Computed values

Pd2GeSi (No. 11), under biaxial strain of +0.75% in the (010) plane / r2SCAN / average DOS within approximately ±0.2 eV of the Fermi level 0.250 states/eV per atom
C15 YAl2, under biaxial strain of +0.5% in the (001) plane / r2SCAN / average DOS within approximately ±0.2 eV of the Fermi level 0.529 states/eV per atom
Hf2Ti7 (Amm2), +3% uniaxial strain along [100] / SCAN / average DOS within approximately ±0.2 eV of the Fermi level 0.852 states/eV per atom
Nb2WMo (P2/m), -2.4% biaxial strain in the (100) plane / PBE / average DOS within approximately ±0.2 eV of the Fermi level 0.576 states/eV per atom / Fermi-surface average of vF 6.799 10⁵ m/s
RhPt (No. 166), under biaxial strain of +0.8% in the (0001) plane / PBE / average DOS within approximately ±0.2 eV of the Fermi level 1.774 states/eV per atom / Fermi-surface average of vF 4.070 10⁵ m/s / strain energy 2.422 meV atom⁻¹ / mean in-plane normal stress in the tension-positive convention 3.482 GPa
ZrMoN2 (No. 187), +1% [1-100] uniaxial strain, lateral dimensions fixed / SCAN / average DOS within approximately ±0.2 eV of the Fermi level 0.449 states/eV per atom / Fermi-surface average of vF 2.641 10⁵ m/s
B2 AuCd (No. 221), under biaxial strain of -0.5% in the (110) plane / revPBE / average DOS within approximately ±0.2 eV of the Fermi level 0.245 states/eV per atom / Fermi-surface average of vF 15.17 10⁵ m/s
rock-salt FeO / MS2 / average DOS within approximately ±0.2 eV of the Fermi level 0.598 states/eV per atom / Fermi-surface average of vF 3.396 10⁵ m/s / spin polarisation near the Fermi level -98.78 % / maximum site-projected spin moment 3.603 μ_B [experimental value: ordered moment 4.03 μB (for Fe, for the composition Fe₀.₉₉O, at 8 K, by neutron diffraction, on a powder)]
LaCrGe3 (P63/mmc), -3% uniaxial strain along [11-20] / PBE / average DOS within approximately ±0.2 eV of the Fermi level 0.400 states/eV per atom / spin polarisation near the Fermi level -45.27 % / maximum site-projected spin moment 1.553 μ_B / strain energy 10.44 meV atom⁻¹ / uniaxial stress σ (positive in tension) -5.712 GPa [experimental value: unstrained LaCrGe3 (hexagonal BaNiO3-type, P63/mmc): ordered moment 1.22 μB (for Cr, neutron diffraction)]
CrTi3HfN5 (I4mm) / LDA / average DOS within approximately ±0.2 eV of the Fermi level 0.368 states/eV per atom / spin polarisation near the Fermi level -11.36 % / maximum site-projected spin moment 2.305 μ_B
Hf3Nb3SnSb (No. 146) / r2SCAN / average DOS within approximately ±0.2 eV of the Fermi level 1.139 states/eV per atom
L12 Pt3Fe (Pm-3m) / PW91 / average DOS within approximately ±0.2 eV of the Fermi level 0.988 states/eV per atom / Fermi-surface average of vF 3.315 10⁵ m/s / spin polarisation near the Fermi level -31.93 % / maximum site-projected spin moment 3.313 μ_B [experimental value: ordered moment 3.3 μB (for Fe)]
TaMoN (P4/nmm), -2.25% biaxial strain in the (110) plane, other dimensions held / PBE / average DOS within approximately ±0.2 eV of the Fermi level 0.241 states/eV per atom / strain energy 31.20 meV atom⁻¹ / mean in-plane normal stress in the tension-positive convention -19.16 GPa
LiCaGa (No. 187), (0001) in-plane biaxial strain of -2.4%, no out-of-plane cell relaxation / LDA / average DOS within approximately ±0.2 eV of the Fermi level 0.903 states/eV per atom
CuGeSe2 (No. 99) / PBE / average DOS within approximately ±0.2 eV of the Fermi level 0.339 states/eV per atom / Fermi-surface average of vF 6.275 10⁵ m/s
Zr2Nb3C2N3 (No. 107), (100) in-plane biaxial strain of +3%, no out-of-plane cell relaxation / PBE / average DOS within approximately ±0.2 eV of the Fermi level 0.393 states/eV per atom / strain energy 36.89 meV atom⁻¹ / mean in-plane normal stress in the tension-positive convention 15.88 GPa
EuAl2Si2 (No. 164), under uniaxial strain of +1.5% in the [0001] direction / LDA (remark: doubtful) / average DOS within approximately ±0.2 eV of the Fermi level 0.212 states/eV per atom / spin polarisation near the Fermi level 31.60 %
Ru2Ni (No. 129), under biaxial strain of +2% in the (100) plane / PBEsol / average DOS within approximately ±0.2 eV of the Fermi level 1.304 states/eV per atom / strain energy 17.39 meV atom⁻¹ / mean in-plane normal stress in the tension-positive convention 10.92 GPa
δ-NbN / AM05 / average DOS within approximately ±0.2 eV of the Fermi level 0.440 states/eV per atom / Fermi-surface average of vF 8.753 10⁵ m/s
CoPtAl2 (P4/mmm) / RPBE / average DOS within approximately ±0.2 eV of the Fermi level 0.320 states/eV per atom / Fermi-surface average of vF 6.908 10⁵ m/s / spin polarisation near the Fermi level 25.39 % / maximum site-projected spin moment 0.777 μ_B
orthorhombic PtSi, under uniaxial strain of +2% in the [010] direction / rSCAN / average DOS within approximately ±0.2 eV of the Fermi level 0.209 states/eV per atom
GeSi2C2Sn (No. 44), under biaxial strain of +0.75% in the (010) plane / LDA / average DOS within approximately ±0.2 eV of the Fermi level 0.249 states/eV per atom / strain energy 1.401 meV atom⁻¹ / mean in-plane normal stress in the tension-positive convention 1.962 GPa
Ag2Li2PF (No. 99), under 10 GPa / LDA / average DOS within approximately ±0.2 eV of the Fermi level 0.341 states/eV per atom
TaW2Mo (No. 10), under uniaxial strain of +2% in the [010] direction / PBEsol / average DOS within approximately ±0.2 eV of the Fermi level 0.383 states/eV per atom / Fermi-surface average of vF 7.668 10⁵ m/s / strain energy 5.725 meV atom⁻¹ / uniaxial stress σ (positive in tension) 6.232 GPa